First-principles data

- PtSe2 (platinum diselenide), atomically thin sheet: optB88-vdW valence band maximum below the vacuum level 5.95 eV
- 1T-TiTe2 (P-3m1), sheet, 1 layer: PBE+D3(BJ) electron work function 4.77 eV; vs expt.: TiTe2 (1T-CdI2 type, P-3m1): work function = 5.5 eV ((001) face, very-low-energy electron diffraction)
- CrO3 (chromium(VI) oxide) (Ama2), neutral O vacancy defect (Vac_O) (site 1 of 3), simulation box of 32 atoms: rVV10 total spin moment m_s of the cell 2 μB, maximum local spin moment 0.686 μB
- GaAl3SbAs3 (Pm): r2SCAN calculated density 4.229 g cm⁻³, average nearest-neighbor distance 2.482 Å, lattice constant a 6.734 Å, lattice parameter b 4.092 Å, c lattice constant 7.085 Å, conventional unit-cell parameter β 90.00 degrees